First-principles data

Task: estimate the PET-MAD-S 1.6 (machine-learned potential) result for tetragonal Cs2NaBiF6 (P4/mmm).
Answer: elastic constant C44 15.86 GPa

Q: What does vdW-DF-cx give for rhombohedral PbSnS2 (R-3m)?
A: The energy relative to the C2/m structure is -0.40 meV/atom.

Task: estimate the r²SCAN result for orthorhombic YTaO4 (Cmmm).
Answer: volume 13.3 Å³/atom
In the lab, YTaO4 (P2/c) shows a volume of 12.22 Å³/atom (diffraction).

Task: estimate the GGA-PBE result for Na2CuCl3 (P-3m1) (at 12 GPa).
Answer: calculated band gap 2.71 eV

Task: estimate the r²SCAN result for trigonal ordered Sn0.5Ge0.5TiO4 (P3).
Answer: lattice constant a 5.700 Å, lattice constant c 9.701 Å, density 2.525 g/cm³, mean distance to the nearest neighbour 1.785 Å, shortest distance from O to its first shell of neighbours 1.724 Å and longest distance from O to its first shell of neighbours 1.936 Å

Task: estimate the GGA-PBE result for cubic Cs2MoNaF6 (Fm-3m) ((111)-plane biaxial strain: +2.4%, cell clamped out of plane) (remark: without LO-TO splitting).
Answer: highest zone-center phonon 467 cm-1

Q: What does WC give for a 2D sheet of ordered Hf0.5Zr0.5TeSe (under an in-plane biaxial strain of -0.8%)?
A: The energy relative to the unstrained cell is 1.357 meV/atom and the mean in-plane stress, positive in tension is -0.659 N/m.

Q: What does GFN1-xTB (tight binding) give for trigonal Sn2SiGe3 (P3m1) (biaxially strained by -0.75% in the (0001) plane)?
A: The energy relative to the unstrained cell is 1.088 meV/atom and the mean in-plane stress, positive in tension is -0.885 GPa.

Q: What does GGA-PBE give for tetragonal LaSnPb2 (P4/mmm)?
A: The bulk modulus is 50 GPa.

Q: What does GGA-PBEsol give for HfTiSi4 (F222)?
A: The density of states within about 0.2 eV of the Fermi level is 0.346 states/eV per atom.

Task: estimate the MACE-MPA-0 (machine-learned potential) result for monoclinic Al6AsSb5 (Cm).
Answer: bulk modulus 55 GPa

Q: What does r²SCAN give for tetragonal K2CdFeF6 (P4/mmm)?
A: The magnetic moment is 0.00 μB/atom.

Q: What does PET-OMat-S (machine-learned potential) give for tetragonal LaMnCrGe2 (I-4m2) (remark: not the ground state)?
A: The lowest optical phonon at the zone centre (negative if imaginary) is 118.0 cm⁻¹.

Task: estimate the GGA-PBE result for Ca2ZrHfO6 (R3m) (remark: without LO-TO splitting).
Answer: highest zone-center phonon 832 cm-1

Task: estimate the r²SCAN result for orthorhombic Sr2BiTaO6 (Pmm2) (at a pressure of 4 GPa).
Answer: calculated smallest direct gap 2.562 eV

Task: estimate the PET-MAD-S 1.6 (machine-learned potential) result for orthorhombic ordered In0.5Ga0.5Se (I222) (biaxially strained by +2% in the (001) plane).
Answer: energy relative to the unstrained cell 4.220 meV/atom and mean in-plane stress, positive in tension 1.236 GPa

Q: What does SevenNet-l3i5+D3(BJ) (machine-learned potential) give for tetragonal ordered Mg0.5Zn0.5O (P-4m2) (biaxially strained by -2% in the (001) plane)?
A: The energy relative to the unstrained cell is 2.905 meV/atom and the mean in-plane stress, positive in tension is -1.997 GPa.

Q: What does PBE+D3(BJ) give for monoclinic Si2CGe (Cm)?
A: The calculated band gap is 0.00 eV.

Task: estimate the GGA-PBE result for Ga2InAl2N5 (R3m).
Answer: calculated band gap 1.93 eV

Q: What does GGA-PBE give for Co4HfZrSi4 (Cmmm) (remark: doubtful: it includes the strain energy of another functional's geometry)?
A: The formation energy is -0.78 eV/atom.

Task: estimate the GGA-PBE result for paraelectric LiNbO3 (R-3c) ((0001)-plane biaxial strain: +1.5%, cell clamped out of plane).
Answer: energy relative to the unstrained cell 4.349 meV/atom and mean in-plane stress, positive in tension 4.606 GPa

Task: estimate the RPBE result for w-InN.
Answer: calculated band gap 0.00 eV
In the lab, it shows a band gap of 0.7 eV (approximate).

Q: What does GGA-PBEsol give for ReO3 (P6322) (+3% biaxial strain in the (0001) plane) (remark: without LO-TO splitting)?
A: The highest zone-center phonon is 879 cm-1.

Q: What does PBE+D3 give for stannite Cu2ZnSnSe4 (biaxially strained by -0.75% in the (100) plane)?
A: The energy relative to the unstrained cell is 0.521 meV/atom and the mean in-plane stress, positive in tension is -0.494 GPa.

Task: estimate the SevenNet-l3i5+D3(BJ) (machine-learned potential) result for rhombohedral NdYLu2O6 (R32) (remark: without LO-TO splitting).
Answer: highest zone-center phonon 663 cm-1

Q: What does PBE+D3(BJ) give for tetragonal ordered MgS0.5Se0.5 (P-4m2) (+1.6% uniaxial deformation along [001])?
A: The energy relative to the unstrained cell is 0.466 meV/atom and the uniaxial stress, positive in tension is 0.422 GPa.

Q: What does GGA-PBEsol give for rhombohedral ordered Ge0.625Si0.375 (R3m)?
A: The calculated band gap is 0.43 eV.

Task: estimate the mBJ result for trigonal ordered In0.5Al0.5N (P3m1) (in the ScAlN2 lattice).
Answer: calculated band gap 1.79 eV
When In0.5Al0.5N (alloy, wurtzite, P63mc) is measured, the optical gap is 2.56 eV (film, sputtered on sapphire, degenerate n-type 10^20-10^21 cm-3, Burstein-Moss shifted).

Q: What does GGA-PBE give for cubic Laves phase SrPd2 (Fd-3m)?
A: The density of states within about 0.2 eV of the Fermi level is 0.427 states/eV per atom.

Q: What does MACE-MPA-0 (machine-learned potential) give for rhombohedral CoAl5 (R-3c) (remark: without LO-TO splitting)?
A: The highest zone-center phonon is 346 cm-1.

Q: What does LAK give for SrCa2Zr2Nb2O12 (R-3m)?
A: The calculated band gap is 2.89 eV.

Task: estimate the GGA-PBEsol result for a 2D sheet of PbSe (under an in-plane biaxial strain of +2%).
Answer: lowest optical phonon at the zone centre (negative if imaginary) 14.31 cm⁻¹